Calculated properties

[r²SCAN0] orthorhombic K2MnS2 in Ibam, No. 72: maximum local spin moment = 4.485 μB; vs expt.: ordered moment = 2.279 μB (orthorhombic K2MnS2 type, single crystal, for Mn, 4 K, single-crystal neutron diffraction)
[HSE06] Li2MnSnSe4 in I-4, +3% biaxial strain in the (110) plane: maximum local spin moment = 4.480 μB
[r2SCAN] AsCrS4, atomically thin sheet: maximum local spin moment = 2.521 μB
[MS2] monoclinic Mg2Mn2S3Se in Cm, No. 8, +2% uniaxial deformation along [001]: maximum local spin moment = 4.349 μB
[PBEsol] rhombohedral FeLiO6Sn2 in R3, No. 146, collinear up-up-down state: maximum local spin moment = 3.948 μB, total energy with respect to the ferromagnetically initialised state = -2.707 meV per Fe atom
[LDA] cubic F6MgMn in Fm-3m, No. 225, 90-degree spiral spin configuration: maximum local spin moment = 2.564 μB, energy difference ΔE with respect to the FM-initialised solution = -4.853 meV per Mn atom
[PBEsol] Sr2HfNiO6 in P4/mmm, -1.5% biaxial strain in the (110) plane: maximum local spin moment = 0.032 μB, elastic strain energy = 5.837 meV per atom, half-trace of the in-plane stress tensor (compression negative) = -4.998 GPa
[r2SCAN] trigonal Ba2MnO3 in P-3m1, No. 164, at p = 8 GPa: maximum local spin moment = 4.508 μB
[HSE12s] tetragonal Cl2CrF4La in I4/mmm, No. 139: maximum local spin moment = 2.897 μB
[HSE03] tetragonal Pu3Sn in P4mm, No. 99, ε_biax = +1.5% in the (100) plane (remark: doubtful: the result may have an error that comes from the set-up or the analysis): maximum local spin moment = 5.239 μB
[HSE03] CsCoCl3 in P63/mmc, +2.25% biaxial strain in the (0001) plane, other dimensions held: maximum local spin moment = 2.667 μB; vs expt.: unstrained CsCoCl3 (P63/mmc): ordered moment = 3.11 μB (single crystal, for Co, neutron diffraction)
[HSE06] tetragonal Co3GeTe4 in I-42m, No. 121: maximum local spin moment = 2.636 μB
[PBEsol+SOC] cubic Cl3KMn in Pm-3m, No. 221: maximum local spin moment = 4.332 μB, maximum on-site orbital magnetic moment (absolute value) = 0.004 μB; vs expt.: Cl3KMn (β, Pnma): ordered moment = 3.78 μB (for Mn, spiral magnetic structure)
[HSE06+D3(BJ)] rhombohedral NbS6SnV in R3, No. 146: maximum local spin moment = 1.246 μB
[HSE06] cubic Cu3Fe4O12Y in Im-3, No. 204, parallel spin alignment: maximum local spin moment = 1.057 μB
[PBEsol] melilite-type Ba2CuGe2O7: maximum local spin moment = 0.604 μB
[PBEsol+SOC] tetragonal CoPt2Sc3 in P4/mmm, No. 123, at p = 12 GPa (remark: doubtful): maximum local spin moment = 0.356 μB
[PBEsol] rhombohedral Ca3NiO6Ti in R-3c, No. 167: maximum local spin moment = 1.453 μB
[TM] UNiGa5 in P4/mmm (remark: not the ground state; doubtful): maximum local spin moment = 1.578 μB
[HSE06] trigonal CrF6Ga in P-3, No. 147: maximum local spin moment = 2.861 μB, energy difference ΔE with respect to the R-3 ordered configuration = 0.614 meV per atom
[SCAN+rVV10] Fe3As2O8 in P-1, +2% biaxial strain in the (001) plane: maximum local spin moment = 3.665 μB
[AM05] monoclinic MnNaO2 in P2/c, No. 13, +1.5% uniaxial deformation along [001]: maximum local spin moment = 3.465 μB; vs expt.: unstrained MnNaO2 (C2/m): ordered moment = 2.92 μB (for Mn)
[r²SCANh] monoclinic Cl8Cu2K2Pd in C2/m, No. 12: maximum local spin moment = 0.617 μB
[r²SCAN+rVV10] VTe2 in P63mc, at 0.5 GPa (remark: doubtful): maximum local spin moment = 1.582 μB